Simulation summary

PBE predicts that AlI3 in P21/c has a unit-cell edge length a of 10.349 Å, a lattice parameter b of 6.942 Å, a c lattice constant of 12.869 Å and a unit-cell angle β of 108.59 °.

In experiments on TiO2 (P42/mnm), the shear modulus is 111 GPa (rutile), the Young's modulus is 282 GPa (rutile, polycrystal, 298 K), the Poisson's ratio is 0.278 (rutile, single crystal, 298 K, Hill average from single-crystal constants, ultrasonic pulse), the C11 is 270.1 GPa (rutile), the C12 is 176 GPa (rutile, single crystal, 293 K) and the C13 is 147 GPa (single crystal, 300 K). revPBE gives rutile TiO2 in P42/mnm an aggregate shear modulus of 107 GPa, an effective isotropic Young modulus Y of 271 GPa, a Poisson coefficient ν in the isotropic approximation of 0.268, a C11 of 243 GPa, a C12 of 150 GPa and a C13 of 140 GPa.

Experimentally, Y5Sn3 (P63/mcm) has a formation enthalpy of -582.4 kJ/mol, or -0.7545 eV/atom (calorimetry). HSEsol gives Y5Sn3 in P63/mcm a ΔE_f of -0.92 eV per atom.

Experiment gives GdVO4 (I41/amd) a = 7.218, c = 6.356 Å (zircon, X-ray powder diffraction). r2SCAN predicts that zircon-type GdVO4 has a unit-cell edge length a of 7.214 Å and a c lattice constant of 6.340 Å.

Experiment gives LiB3O5 (Pna21) an optical gap of 8.0 eV (single crystal, absorption edge at 155 nm). r²SCANh gives LBO (LiB3O5) a calculated band gap of 8.12 eV.

Measurements on LaB6 (Pm-3m) find a formation enthalpy of -400 kJ/mol (cubic hexaboride). optB86b-vdW predicts that LaB6 in Pm-3m has a ΔE_f of -0.58 eV per atom.

When PtS2 (P-3m1) is measured, the cohesive energy is 4.25 eV per atom (heats of formation). AFQMC predicts that 1T-PtS2 (on the r2SCAN+rVV10 structure) has a cohesive energy per atom of 4.38 eV per atom.

Experimentally, KNb3O8 (Cmcm) has a band gap of 3.7 eV (powder). LC-ωPBE predicts that KNb3O8 in Cmcm (on the r2SCAN structure) has a calculated band gap of 9.62 eV.